First-principles data

Within r2SCAN+rVV10, triclinic Tl3(HSeO3)(SeO4)·2H2O (No. 1) is found to have a dn_avg/dP of 46.09 10⁻³ per GPa and a highest value of the Brillouin figure n⁷p²/(ρv) of 574.7 10⁻⁹ m² s/kg.
Within r2SCAN, tetragonal NaPb2Br5 (No. 140) is found to have a clamped-ion dielectric permittivity ε(∞) of 4.80.
tetragonal BaNi2P2 (No. 139) was studied in r2SCAN, where its solar absorption efficiency of a flat surface equals 47 %, its plasmonic FOM (−Re ε/Im ε) at 633 nm equals 0.12, its reflectivity at 633 nm equals 38 %, its visible light transmittance of a film 10 nm thick equals 53 %, its variation of reflectance R with polarisation at 633 nm equals 13 points and its second-highest principal plasma energy divided by the highest equals 1.
When RhSi (P213) is measured, the density is 8.5 g/cm³ (B20, X-ray density). Within PBEsol, B20 rhodium silicide (No. 198) is found to have a mass per unit volume of 8.53 g cm⁻³ and an electronic density of states at the Fermi level N(EF) of 0.13 per eV per atom.
Within r2SCAN, Zr6BiSb (Pm-3) is found to have an atomic volume of 22.5 Å^3/atom.
In experiments on Ca2CdAs2 (Cmc21), the volume is 25.44 Å³/atom (296 K, diffraction). Within HSE06, Ca2CdAs2 (Cmc21) is found to have an atomic volume of 25.7 Å^3/atom.
Within PBEsol, tetragonal Li2Ga3 (No. 127) (wavelength: 300, thickness: 10) is found to have a lowest of the three principal plasma energies of 6.33 eV, a second-highest principal plasma energy divided by the highest of 0.81, a reflectivity at 300 nm of 65 %, a plasmonic FOM (−Re ε/Im ε) at 300 nm of 1.84, a CIE 1976 lightness (L*) of 91 and a CIE a* of -1.
monoclinic P2SeS2 (No. 5) was studied in r2SCAN+rVV10, where its ε(0) equals 7.8.
Within r2SCAN+U+rVV10, orthorhombic BaNiO2 (No. 63) is found to have a ΔEf of -2.01 eV atom⁻¹.
tetragonal YAlSi (No. 109) was studied in r2SCAN, where its net spin moment equals 0.00 μB/atom.
TaCoSi (Pnma) was studied in r2SCAN+rVV10, where its atomic volume equals 12.9 Å^3/atom.
rhombohedral lanthanum monochloride (No. 166) was studied in r2SCAN+rVV10, where its spin polarization of the current (negative for minority spin) equals 64 %, its root-mean-square Fermi speed ⟨v_F²⟩^(1/2) equals 2.24 10⁵ m/s, its lowest Drude plasma frequency in any crystal direction equals 0.22 eV, its resistivity–mean free path product equals 144.5 10⁻¹⁶ Ω m², its ρ × λ (best axis) equals 101.4 10⁻¹⁶ Ω m² and its product of bulk resistivity and mean free path along the least favourable axis equals 951.5 10⁻¹⁶ Ω m².
Within HSE06, trigonal cadmium metaarsenate (No. 162) is found to have a ΔEf of -1.30 eV atom⁻¹.
cubic Sc2OsPt (No. 225) was studied in PBEsol, where its resistivity ρ at 300 K equals 4.8 μΩ-cm.
Within PBEsol, trigonal YSb2O6 (No. 162) is found to have an atomic volume of 13.5 Å^3/atom.
Within r2SCAN, tetragonal Li2MgGeSe4 (No. 82) is found to have a ΔEf of -1.06 eV atom⁻¹.
Within rev-vdW-DF2, orthorhombic lead chloride iodide (No. 63) is found to have a net spin moment of 0.00 μB/atom.
Within r2SCAN, orthorhombic Bi4MgNb2O12 (No. 42) (remark: without LO-TO splitting) is found to have a maximum zone-center phonon frequency (no LO-TO splitting) of 800 cm⁻¹.
orthorhombic KCuHfSe3 (No. 63) was studied in r2SCAN+rVV10 with independent particles and HSE06's gap, where absorption reaches 1 per μm (remark: by direct transitions alone, 0.08 eV above the indirect gap), where its photon energy at which the absorption coefficient reaches 1 μm⁻¹ equals 1.19 eV.
Within r2SCAN, Pt2NiSi (I4/mcm) is found to have a ΔEf of -0.46 eV atom⁻¹.
Within r2SCAN, RbMoO3 (Pm-3m) is found to have a mass per unit volume of 6.11 g cm⁻³, an E_hull (compound itself excluded from the hull) of 101 meV/atom, an atomization energy per atom of 5.10 eV atom⁻¹ and an electronic density of states at the Fermi level N(EF) of 0.22 per eV per atom.
Within G0W0 with the Bethe-Salpeter equation (from r2SCAN), rhombohedral cesium trifluoride (No. 166) is found to have a theoretical optical gap E_opt from G_0W_0 plus the Bethe-Salpeter equation of 1.85 eV, a lowest direct excitonic transition energy from G₀W₀ and the Bethe–Salpeter equation of 1.90 eV and a theoretical electron–hole binding energy counted in the optical gap E_opt of 4.57 eV.
Within HSE06, 2H-molybdenum disulphide (No. 194) is found to have a theoretical smallest valence-to-conduction band separation at the same k-point of 2.08 eV.
trigonal BaMgSbH (No. 156) was studied in r2SCAN, where its net spin moment equals 0.00 μB/atom.